Simulation summary

TaCu2Al3 in P4/mmm; DFT-PBEsol; volume per atom 14.0 Å3/atom
CdNbAu2 in P4/mmm; DFT-PBEsol; C13 130.9 GPa; C33 186.4 GPa; C44 60.60 GPa; ν_VRH 0.365; longitudinal wave speed c_L in a polycrystal 3.816 km s⁻¹; S-wave velocity of the polycrystalline material 1.757 km s⁻¹
Ag4Li2InGa in Cmmm, on the lattice of Ag4Zn2InGa; PET-OMat-S (machine-learned potential); lowest Γ-point phonon frequency excluding acoustic modes (imaginary reported as negative) 43.57 1/cm
Ca2Cu in I4/mmm; SCAN; Fermi velocity averaged over the Fermi surface 4.416 10⁵ m/s
NbTiAl in Imma; r2SCAN+rVV10; D(E) averaged from about 0.2 eV below to about 0.2 eV above E_F 0.884 states/eV per atom
SnPbSeTe in P4/nmm; r2SCAN+rVV10; formation enthalpy -0.47 eV/atom
Na2Hf2O5 in C2/m, -0.75% axial strain in the [100] direction; DFT-PBEsol; lowest Γ-point phonon frequency excluding acoustic modes (imaginary reported as negative) 33.07 1/cm; mean high-frequency relative permittivity 3.094; directionally averaged long-wavelength refractive index 1.759
SrV2O6 in C2/m; DFT-r2SCAN (remark: without LO-TO splitting); highest Γ-point phonon frequency 930 1/cm
Cu2CdGeTeSSe2 in Cm; rev-vdW-DF2; formation enthalpy -0.29 eV/atom
LiCuGa2Se4 in I-42m; PET-OMAD-S (machine-learned potential); volume per atom 22.0 Å3/atom
Y6Ge3Se2S in C2/m; DFT (LDA); D(E) averaged from about 0.4 eV below to about 0.4 eV above E_F 0.289 states/eV per atom
Gd2Co2Si5Ge in Amm2; DFT-PBEsol; formation enthalpy -0.76 eV/atom
TaPdGe in P-6m2; SCAN+rVV10; volume per atom 15.3 Å3/atom
BaTiS3 in R-3c; MACE-MPA-0 (machine-learned potential) (remark: without LO-TO splitting); highest Γ-point phonon frequency 384 1/cm; vs experiment: BaTiS3 (hexagonal room-temperature phase, P63cm): highest zone-centre phonon = 385 cm⁻¹ (300 K, polarized Raman)
ScAl4Sb4P in I-4; DFT (LDA) (remark: doubtful); conduction-band effective mass 0.59 m_e
SrMg2Zr2O7 in Imm2, with the lattice vectors of SrMg2Ti2O7; DFT-r2SCAN (remark: without LO-TO splitting); highest Γ-point phonon frequency 921 1/cm